Simulation summary

crystal, symmetry, case, method, remark, result, expt.
orthorhombic Co3Zn2B2, "Cmmm, no. 65", AFM stacking of FM (100) layers, DFT-PBEsol, -, volume 9.6 Å³ per atom, -
orthorhombic Ti2N2S, "Cmc2_1, no. 36", +1% [001] uniaxial strain, DFT-r2SCAN, -, longest distance from Ti to its first shell of neighbours 1.911 Å; mean transverse strain -0.230 %, -
trigonal Sr3In3Ge2NbO14, "P321, no. 150", -, DFT-PBEsol, -, volume 14.6 Å³ per atom, -
trigonal B2Al4As5P, "P3m1, no. 156", -, WC, -, formation energy -0.14 eV per atom, -
tetragonal UNI, "P4/nmm, no. 129", -, r2SCAN+D3(BJ), -, magnetic moment 0.67 μB per atom, -
thortveitite (Sc2Si2O7), C2/m, at 10 GPa, DFT-r2SCAN, -, onset of strong absorption (10 per μm) 5.941 eV; reflectance at 589 nm 8.795 %; refractive index at 589 nm 1.843; extinction coefficient at 589 nm 0.000; refractive index at 193 nm 2.379; extinction coefficient at 193 nm 0.382, "Sc2Si2O7 (thortveitite, C2/m) at ambient pressure: refractive index = 1.756 (single crystal, at 589 nm, least principal value)"
tetragonal Ba2HfGeO6, "P4/mmm, no. 123", -, DFT-PBEsol, -, formation energy -2.92 eV per atom, -
orthorhombic CoAg5, "Cmmm, no. 65", -, DFT-PBEsol, not the ground state, magnetic moment 0.25 μB per atom, -
tetragonal Ni2MnFe, "P4/mmm, no. 123", -, DFT-PBEsol, -, calculated band gap 0.00 eV, -
orthorhombic CdSnO2, "Pmn2_1, no. 31", -0.75% [010] uniaxial strain, SCAN, -, calculated band gap 0.55 eV, -
orthorhombic Na2ZnBr4, "Cmmm, no. 65", (001) in-plane biaxial strain of +1%, PET-MAD-S 1.6 (machine-learned potential), -, volume 28.5 Å³ per atom, unstrained Na2ZnBr4 (Pnma): volume = 29.81 Å³/atom (diffraction)
rhombohedral Mn2Pb3Se3Te2, "R-3m, no. 166", -, PET-OMat-S (machine-learned potential), -, bulk modulus 47 GPa, -
orthorhombic BiNS2F6, "Cmmm, no. 65", [100]–[010] shear strain: +2.25%, rev-vdW-DF2, -, energy relative to the unstrained cell -0.011 meV/atom; shear stress -0.003 GPa, -
C16H12N2O8PtS4, P-1, at 4 GPa, HSE06+D3(BJ), doubtful: the cell isn't fully relaxed, electron effective mass 1.08 electron masses, -
TaNb3As2N2, Cm, at 4.5 GPa, DFT-r2SCAN, -, volume 13.8 Å³ per atom, -
B1-MoN, -, -, WC, -, density of states within about 0.4 eV of the Fermi level 0.817 states/eV per atom, -
TiC, Cmmm, -, DFT-r2SCAN, -, volume 10.6 Å³ per atom, TiC (Fm-3m): volume = 10.13 Å³/atom (diffraction)
triclinic TaV5Nb, "P-1, no. 2", P = 20 GPa, PET-OMat-S (machine-learned potential), -, volume 13.5 Å³ per atom, -
rhombohedral Mg2InSbO6, "R3, no. 146", +1% [0001] uniaxial strain, DFT (LDA), -, calculated band gap 2.37 eV, -
tetragonal PbTiO3, "P4mm, no. 99", [110]–[001] shear strain: +0.75%, DFT-r2SCAN, -, calculated band gap 2.15 eV, -
FeNi5, P4/mmm, -, HSEsol, -, calculated band gap 0.00 eV, -
tetragonal Mn2NiGe, "P4/mmm, no. 123", -, DFT (LDA), -, volume 11.2 Å³ per atom, -
orthorhombic Ti, "Cccm, no. 66", -, DFT-r2SCAN, -, density of states within about 0.2 eV of the Fermi level 1.939 states/eV per atom, -
trigonal HfZrNbSe6, "P3m1, no. 156", -, DFT-PBEsol, -, density 7.044 g/cm³; mean distance to the nearest neighbour 2.743 Å; lattice constant a 4.357 Å; lattice constant c 12.00 Å; mean distance from the Nb site to its 6 nearest neighbours 2.703 Å, -
rhombohedral ScGe3O6H3, "R3m, no. 160", P = 6 GPa, DFT-r2SCAN, -, hole mass (harmonic mean over directions) 3.154 m_e, -
rhombohedral Mg3S2Se, "R3m, no. 160", -, DFT-PBEsol, -, bulk modulus 54 GPa, -
monoclinic WPd2Ni2, "C2/m, no. 12", -, AM05, -, calculated band gap 0.00 eV, -
tetragonal Nd2InNO3, "I4mm, no. 107", -, DFT-HSE06, -, magnetic moment 0.86 μB per atom, -
triclinic AgAu3O4, "P1, no. 1", -, DFT (LDA), -, density of states within about 0.4 eV of the Fermi level 0.259 states/eV per atom, -
tetragonal CoCu3, "P4/nmm, no. 129", -, DFT (LDA), -, magnetic moment 0.35 μB per atom, -
HfGeSi4N8, Pm, -, DFT-r2SCAN, -, volume 11.7 Å³ per atom, -
monoclinic TiTa2VS8, "P2/m, no. 10", -, r2SCAN+D3(BJ), -, density of states within about 0.4 eV of the Fermi level 0.411 states/eV per atom; spin polarisation near the Fermi level 32.38 %; largest spin moment on one atom 1.589 μB, -